First-principles data

B2 TaRu / r²SCAN-L / mean atomic volume: 16 Å3/atom; vs observed: volume 16.19 Å³/atom (diffraction)
CaAg₂GeS₃Se (P2₁) / DFT (r2SCAN) / mean atomic volume: 24 Å3/atom
Ba₂MnS₃ (Pnma) / DFT (r2SCAN) (remark: not the ground state) / mean atomic volume: 28 Å3/atom; vs observed: volume 27.35 Å³/atom (25 K, diffraction)
Hf₃PtSe₈ (P3̄m1), (0001) biaxial strain, ε = -1.5% / r²SCAN+D3(BJ) / mean atomic volume: 24 Å3/atom
BeMg₃S₄ (P4̄3m) / DFT (r2SCAN) / mean atomic volume: 20 Å3/atom
MoCoPt2 (P4/mmm) / EAM (force field) / mean atomic volume: 14 Å3/atom
Hg₂Be₃Se₃Te₂ (Cm), -1% axial strain in the [010] direction / DFT-PBEsol / mean atomic volume: 23 Å3/atom
UReB₃ (P6₃/mmc), (0001) biaxial strain, ε = +2.4% / mBEEF / mean atomic volume: 11 Å3/atom; vs observed: unstrained UReB3 (P63/mmc): volume 11.40 Å³/atom (diffraction)
Sc₄TiCd₅ (P4/mmm), (110) biaxial strain, ε = +1% / DFT-PBEsol / mean atomic volume: 21 Å3/atom
In₂GaP₃ (Immm) / PET-OMat-S (machine-learned potential) / mean atomic volume: 20 Å3/atom
HfAuF₆ (R3̄) / DFT (r2SCAN) / mean atomic volume: 15 Å3/atom
α-cristobalite SiO2 (P41212) / DFT (r2SCAN) / mean atomic volume: 14 Å3/atom; vs observed: volume 14.27 Å³/atom (296 K, diffraction)
C₄H₁₆Cl₆N₂Pt (Immm), -1.6% axial strain in the [100] direction / rVV10 / mean atomic volume: 13 Å3/atom
Ba₂PtO₂F₂ (I4/mmm), (110) biaxial strain, ε = -1.2% / DFT-PBEsol / mean atomic volume: 17 Å3/atom
AgInTeS (I2₁2₁2₁), +1% axial strain in the [100] direction / DFT-PBEsol / mean atomic volume: 28 Å3/atom
C₈H₆I₄ (P1̄) / r²SCAN+D3(BJ) / mean atomic volume: 17 Å3/atom
Nb₂CSe₂ (R3̄m) / rev-vdW-DF2 / mean atomic volume: 17 Å3/atom
BaCd₃O₄ (Cmmm) / DFT-PBEsol / mean atomic volume: 15 Å3/atom
ScInS₃ (Cmc2₁) / DFT (LDA) / mean atomic volume: 22 Å3/atom
LiYbTe₂ (P4/mmm) / DFT (r2SCAN) / mean atomic volume: 27 Å3/atom
K₂MgCoH₆ (P3̄m1), at p = 10 GPa / GAM / mean atomic volume: 11 Å3/atom
TiSHCl (R3m) / r²SCAN+D3(BJ) / mean atomic volume: 15 Å3/atom
Ti₃NiPd₂Ge₂Si (Amm2) / DFT (LDA) / mean atomic volume: 14 Å3/atom
TiNi₂Al (Fm3̄m), (001) biaxial strain, ε = -0.8% / DFT (LDA) / mean atomic volume: 12 Å3/atom